First-principles data

We ran RPA, on RPBE's structures on Sc2NbAlB8(0001) surface (space group P6/mmm, No. 191) and found that its adsorption energy of CO in the RPA is -1.65 eV.
We ran DFT-r2SCAN on ZnTa2O6 (space group Pbcn) and found that its energy of formation is -2.79 eV/atom.
We ran DFT-HSE06 on TlVO3 (space group Pbcm) and found that its calculated band gap is 3.88 eV.
When VNiGa (space group P63/mmc, No. 194) is calculated with DFT-r2SCAN, the net moment is 0.00 μB/atom.
When Cs2Si2Se5 (space group C2/c) is calculated with DFT-HSE06, the calculated band gap is 3.54 eV.
Measurements on CuPS3 (P42/mnm) find a band gap of 2.2 eV (298 K, UV-vis diffuse reflectance). We ran r2SCAN+rVV10 on CuPS3 (space group P42/mnm, No. 136) and found that its calculated band gap is 1.35 eV.
We ran DFT-r2SCAN on CuZr12Sn3O32 (space group I-43m, No. 217) and found that its energy of formation is -3.10 eV/atom.
When Sc4AsTe3 (space group Cmmm, No. 65) is calculated with DFT-r2SCAN, the shear modulus is 41 GPa and the Young's modulus is 104 GPa.
When Ba2Ni (space group C2/m, No. 12) is calculated with DFT-r2SCAN, the density is 4.10 g/cm³, the cohesive energy is 2.89 eV/atom and the states at Fermi level is 0.74 per eV per atom.
We ran DFT-r2SCAN on Cu2ZnIn2S5 (space group Cm) and found that its calculated band gap is 0.32 eV.
We ran DFT-r2SCAN on Ce3FeC3 (space group Cmcm) and found that its volume is 16.4 Å³/atom.
We ran r2SCAN+DMFT at 600 K with a fixed double counting, paramagnetic on Fe5Co (space group Cmmm, No. 65) (double counting: fixed, kelvin: 600) and found that its paramagnet's gap by DMFT is 0.0 eV, its paramagnet's largest lasting local moment along one axis by DMFT is 2.07 μB and its largest instantaneous local moment along one axis by DMFT is 2.48 μB.
We ran revTPSS on MgZr2Cu (space group P4/mmm) and found that its volume is 19.3 Å³/atom.
We ran r2SCAN+rVV10 on HfSnO4 (space group P2/c, No. 13) and found that its hole self-trapping energy is 0.68 eV and its depth of the self-trapped hole's level is 1.90 eV.
We ran DFT-r2SCAN on Cu6ScO8(331) surface (space group Fm-3m, No. 225) and found that its surface energy is 1.00 J/m2.
We ran DFT-HSE06 on TiWO5 (space group C2/c) and found that its volume is 15.4 Å³/atom.